Simulation summary

ordered Sc0.5Ga0.5N (#166), -0.75% uniaxial strain along [0001]
functional: DFT (PBEsol)
hole effective mass m_h* harmonically averaged over directions: 0.620 m₀

ordered Hf0.75Ti0.25Te2 (#10), +1.5% biaxial strain in the (001) plane, other dimensions held
functional: PBE+D3(BJ)
avg. NN distance r_NN: 2.840 Å
shortest Ti–neighbor distance in the first coordination shell: 2.795 Å
maximum distance from Ti to its first-shell neighbors: 2.801 Å

W3Ag intermetallic (#10), +1% biaxial strain in the (001) plane, other dimensions held
functional: MACE-MPA-0 (machine-learned potential)
E_strained − E_unstrained: 5.393 meV per atom
average in-plane stress (tensile positive): 5.188 GPa

tin disulfide (SnS2) (#227), +1% biaxial strain in the (001) plane
functional: DFT (PBE)
remark: doubtful
static dielectric constant ε_0: 14.2
measured: unstrained SnS2 (P-3m1): static permittivity = 6.2 (along c)

InGa2P3 (indium gallium phosphide) (#156), -3% uniaxial strain along [0001]
functional: DFT (PBEsol)
E_strained − E_unstrained: 8.784 meV per atom
uniaxial stress (tension positive): -4.271 GPa

copper gallium sulfide (CuGaS2) (#123), -2.4% uniaxial strain along [001], other dimensions held
functional: PBE+D3(BJ)
calculated E_gap: 0.00 eV
measured: unstrained CuGaS2 (phase not stated): band gap = 2.5 eV (single crystal, approximate)

Bi2AlFeO6 (bismuth aluminum iron oxide) (#146), on the lattice of Bi2RuFeO6
functional: r2SCAN meta-GGA
maximum site-projected spin moment: 4.089 μB

α-GeTe (R3m), +1.6% biaxial strain in the (11-20) plane
functional: DFT (PBEsol)
unit-cell edge length a: 4.205 Å
unit-cell parameter c: 10.66 Å
density: 6.181 g cm⁻³
avg. NN distance r_NN: 2.827 Å
shortest Ge–neighbor distance in the first coordination shell: 2.827 Å
maximum distance from Ge to its first-shell neighbors: 3.212 Å
measured: unstrained GeTe (R3m): a = 4.16, c = 10.677 Å (powder XRD), density = 6.14 g/cm³

In3Ga2AlP6 (indium gallium aluminum phosphide) (#5)
functional: GFN1-xTB (tight binding)
mean atomic volume: 23.9 A^3/atom

CaSnPbCl6 (calcium tin lead chloride) (#149)
functional: DFT (PBE)
calculated E_gap: 2.96 eV

TiNiSi2 (titanium nickel silicide) (#31)
functional: DFT (PBEsol)
mean atomic volume: 12.7 A^3/atom

titanium orthosilicate (TiSiO4) (#65), +4.5% uniaxial strain along [001], other dimensions held
functional: SevenNet-l3i5 (machine-learned potential)
E_strained − E_unstrained: 26.68 meV per atom
uniaxial stress (tension positive): 19.69 GPa